First-principles data

1. Sn2P2S6 (Pc): SCAN cell length a 6.587 Å, b-axis lattice constant 7.558 Å, lattice parameter c 11.717 Å, lattice parameter β 123.86 degrees; vs observed: a = 6.529, b = 7.485, c = 11.317 Å (on the paper's own axes)
2. CoB (cobalt monoboride) (Pnma, No. 62): r2SCAN-L cell length a 5.176 Å, b-axis lattice constant 3.051 Å, lattice parameter c 3.898 Å; vs observed: a = 5.247, b = 3.045, c = 3.954 Å (Guinier powder XRD, on the paper's own axes)
3. C15 Pt$_{2}$Tm: BEEF-vdW cell length a 7.680 Å; vs observed: a = 7.556 Å (diffraction)
4. Pb$_{2}$V$_{3}$O$_{18}$Se$_{5}$ (Pnma, No. 62): r2SCAN+U cell length a 17.003 Å, b-axis lattice constant 10.741 Å, lattice parameter c 9.064 Å; vs observed: a = 17.013, b = 10.71, c = 9.059 Å (293 K, diffraction, on the paper's own axes)
5. zincblende gallium nitride: rev-vdW-DF2 cell length a 4.532 Å; vs observed: a = 4.52 Å (β)
6. C15 LaRu2 (Fd-3m): DFT-PBE cell length a 7.711 Å; vs observed: a = 7.763 Å (diffraction)
7. rocksalt tantalum carbide (Fm$\bar{3}$m, No. 225): MS2 cell length a 4.443 Å; vs observed: a = 4.456 Å
8. IrSi3 (P63mc): revTPSS cell length a 4.744 Å, lattice parameter c 6.205 Å; vs observed: a = 4.35, c = 6.63 Å (hexagonal)
9. alpha-tungsten monoboride (I4$_{1}$/amd, No. 141): revPBE cell length a 3.153 Å, lattice parameter c 17.029 Å; vs observed: a = 3.115, c = 16.93 Å (α, MoB type)
10. NaH (sodium hydride) (Fm$\bar{3}$m, No. 225): DFT-r2SCAN cell length a 4.794 Å; vs observed: a = 4.879 Å (fcc)
11. Sr-åkermanite (Sr2MgSi2O7) (P-421m): BEEF-vdW cell length a 8.110 Å, lattice parameter c 5.244 Å; vs observed: a = 8.011, c = 5.164 Å (295 K, powder XRD)
12. FeGa$_{3}$ (iron trigallide) (P4$_{2}$/mnm, No. 136): r2SCANh cell length a 6.166 Å, lattice parameter c 6.461 Å; vs observed: a = 6.265, c = 6.557 Å (powder X-ray diffraction with Si internal standard)
13. delafossite LaCuO2 (R-3m): revPBE+D3 cell length a 3.825 Å, lattice parameter c 17.054 Å; vs observed: a = 3.833, c = 17.092 Å (delafossite)
14. zircon-type holmium phosphate: r2SCAN+D4 cell length a 6.842 Å, lattice parameter c 5.984 Å; vs observed: a = 6.877, c = 6.018 Å (diffraction)
15. Cr$_{5}$Si$_{3}$ (I4/mcm, No. 140): vdW-DF3-opt2 cell length a 9.031 Å, lattice parameter c 4.554 Å; vs observed: a = 9.188, c = 4.65 Å (T1 tetragonal)
16. Nb$_{2}$Rb$_{3}$AsSe$_{11}$ (Cc, No. 9): revTPSS cell length a 15.140 Å, b-axis lattice constant 13.666 Å, lattice parameter c 10.106 Å, lattice parameter β 98.24 degrees